{"compound": "NiRh2", "space_group": "I4/mmm", "method": "MACE-MPA-0 (machine-learned potential)", "bulk modulus [GPa]": 242}
{"compound": "Cd2SSe", "space_group": "P-4m2", "method": "Stillinger-Weber (force field)", "bulk modulus [GPa]": 57}
{"compound": "CdHgBe2S4", "space_group": "P3m1", "method": "GGA-PBE", "bulk modulus [GPa]": 63}
{"compound": "MoSnS4", "space_group": "P-6m2", "method": "DFT-LDA", "remark": "doubtful: the cell is unstable against strain in DFT", "bulk modulus [GPa]": 60}
{"compound": "ordered SnS1.6Se0.4", "space_group": "P-3m1", "system": "P-3m1 ordering, 20% unlike pairs", "method": "MACE-MPA-0+D3(BJ) (machine-learned potential)", "bulk modulus [GPa]": 38}
{"compound": "Mg3SeTe2", "space_group": "I-4m2", "method": "GGA-PBEsol", "bulk modulus [GPa]": 39}
{"compound": "AlN", "space_group": "F-43m", "method": "PET-MAD-S 1.6 (machine-learned potential)", "bulk modulus [GPa]": 192, "experiment": "AlN (wurtzite, P63mc): bulk modulus = 210 GPa (300 K, adiabatic, derived from single-crystal stiffnesses)"}
{"compound": "SnSi5", "space_group": "P3m1", "method": "PET-MAD-S 1.6 (machine-learned potential)", "bulk modulus [GPa]": 76}
{"compound": "GeSi14C", "space_group": "P3m1", "method": "PET-OMat-S (machine-learned potential)", "bulk modulus [GPa]": 88}
{"compound": "BaTaO3", "space_group": "Pm-3m", "method": "r2SCAN meta-GGA", "bulk modulus [GPa]": 196}
{"compound": "ordered Sc0.5In0.5N", "space_group": "P3m1", "method": "PET-OMat-S (machine-learned potential)", "bulk modulus [GPa]": 128}
{"compound": "rocksalt tantalum carbide", "space_group": "Fm-3m", "method": "AM05", "bulk modulus [GPa]": 354, "experiment": "bulk modulus = 344 GPa (room-temperature experiment of Brown et al. 1966)"}
{"compound": "hexagonal YGaO3", "space_group": "P63cm", "method": "SevenNet-l3i5 (machine-learned potential)", "bulk modulus [GPa]": 156}
{"compound": "Fe3Ag3Ga2", "space_group": "Pmmm", "method": "MACE-MPA-0 (machine-learned potential)", "bulk modulus [GPa]": 103}
{"compound": "WNbO4", "space_group": "Pmmm", "method": "CHGNet 0.3.0 (machine-learned potential)", "remark": "doubtful: it relaxed to a cell whose proportions differ from the given one's by over 8%", "bulk modulus [GPa]": 169}
{"compound": "ordered Si0.5Ge0.5", "space_group": "Imm2", "method": "GGA-PBE", "bulk modulus [GPa]": 75}